compound  symmetry  case  theory  remark  result  lab value
AuPtBa4  C2/m  -  r²SCAN+rVV10  -  volume 46.6 Å³ per atom  -
Ga4NiPdTi2  Amm2  -  r²SCAN  -  density of states within about 0.2 eV of the Fermi level 0.610 states/eV per atom  -
AgPt  R-3m  biaxially strained by +1% in the (0001) plane  r²SCAN  -  density of states within about 0.2 eV of the Fermi level 0.662 states/eV per atom; mean Fermi velocity 5.447 10⁵ m/s; energy relative to the unstrained cell 2.963 meV/atom; mean in-plane stress, positive in tension 2.937 GPa  -
LiSiNO  Pmmn  -  HSE  -  calculated band gap 5.57 eV  -
Bi2Ca2KCs  P4mm  -  LDA+SOC  -  calculated smallest direct gap 0.719 eV  -
BiIn3Ag8  R3m  -  r²SCAN  -  density 9.595 g/cm³; mean distance to the nearest neighbour 2.930 Å; mean distance from the Bi site to its 16 nearest neighbours 3.322 Å  -
InSc2S  R-3m  -  MACE-MPA-0 (machine-learned potential)  -  bulk modulus 76 GPa  -
CuPd2Al  P4/mmm  -  DFT-LDA  -  volume 13.0 Å³ per atom  -
NiRhLa2B2N2  P-4m2  -  HSE12  without LO-TO splitting  highest zone-center phonon frequency 1054 cm⁻¹  -
Fe7Si2O12  C2/c  -  GGA-PBEsol  -  formation energy -1.53 eV per atom  -
FeRuMg2O6  R3  54% unlike-species pairs, R3 ordering  HSE  doubtful  calculated band gap 2.23 eV  -
CdSr2GeN  P2_1/m  -  GGA-PBEsol  -  bulk modulus 48 GPa  -
half-Heusler PtTiGe  -  uniaxial strain ∥ [110]: +1.5%  r²SCAN  -  hole mass (harmonic mean over directions) 0.613 m_e; energy relative to the unstrained cell 2.303 meV/atom; uniaxial stress, positive in tension 2.833 GPa  -
Xe  Fm-3m  -  PET-OMat-S+D3(BJ) (machine-learned potential)  -  bulk modulus 3 GPa  Xe (solid, Fm-3m): bulk modulus 3.6 GPa (low-temperature solid)
CoW5  Cmmm  uniaxial strain ∥ [100]: -1.5%  HSE  -  net magnetic moment 0.42 μB per atom  -
ordered Ta0.5Nb0.5Se4  P422  -  r²SCAN  -  formation energy -0.58 eV per atom  -
RhSeSO8  Cm  -  r²SCAN+D3(BJ)  -  largest spin moment on one atom 0.575 μB  -
Ga5NPAs3  Cm  -  PET-OMat-S+D3(BJ) (machine-learned potential)  -  bulk modulus 80 GPa  -
In5Cu  P4/mmm  biaxially strained by -1.5% in the (100) plane  DFT-LDA  -  calculated band gap 0.00 eV  -
MgZn3Se2Te2  Cmm2  -  mBJ  doubtful  extinction coefficient at 589 nm 0.001  -
NiAu5As  P4/mmm  -  GGA-PBEsol  -  density of states within about 0.4 eV of the Fermi level 0.679 states/eV per atom; highest zone-centre vibration of the computed cell 181.2 cm⁻¹  -
Sr4BaS5  I4/mmm  -  TASK  -  mean electron effective mass 0.46 electron masses  -
BaBiF6  R-3m  at 4 GPa  r²SCAN+rVV10  -  density of states within about 0.2 eV of the Fermi level 0.416 states/eV per atom  -
Ca2PbO3  P-3m1  -  v2-sregTM  doubtful  mean electron effective mass 1.03 electron masses  -
InAuNi4  C2/m  at p = 5 GPa  CHGNet 0.3.0 (machine-learned potential)  -  volume 13.2 Å³ per atom  -
Cd2Mg2Cs4Sb3As  Fmm2  at p = 1.5 GPa  TASK  -  hole mass (harmonic mean over directions) 0.483 m_e  -
CuCo3Se4S4  C2/m  strained +4.5% in shear between [010] and [100]  HSE  -  density of states within about 0.4 eV of the Fermi level 0.226 states/eV per atom; energy relative to the unstrained cell 3.420 meV/atom; shear stress 1.435 GPa  -
NbTiN2  P4/mmm  biaxially strained by -0.8% in the (001) plane  DFT-LDA  -  volume 9.7 Å³ per atom  -
C2H6Zn  P2_1/c  at p = 4 GPa  HSE06+D3  -  lattice constant a 3.592 Å; lattice constant b 6.463 Å; lattice constant c 6.827 Å; density 2.275 g/cm³; mean distance to the nearest neighbour 1.183 Å; shortest distance from C to its first shell of neighbours 1.088 Å  C2H6Zn (P21/c): a = 7.457 Å (single crystal, 150 K, single-crystal X-ray diffraction, on the paper's own axes)
Pt3TaS3Se5  P3m1  -  rVV10  -  density 8.105 g/cm³; mean distance to the nearest neighbour 2.526 Å; lattice constant a 3.673 Å; lattice constant c 22.04 Å; mean distance from the Ta site to its 6 nearest neighbours 2.659 Å  -
PdFr2F6  Fm-3m  -  HSE  -  calculated band gap 4.58 eV  -
V5Ta  P-62m  -  r²SCAN  -  density of states within about 0.2 eV of the Fermi level 1.548 states/eV per atom  -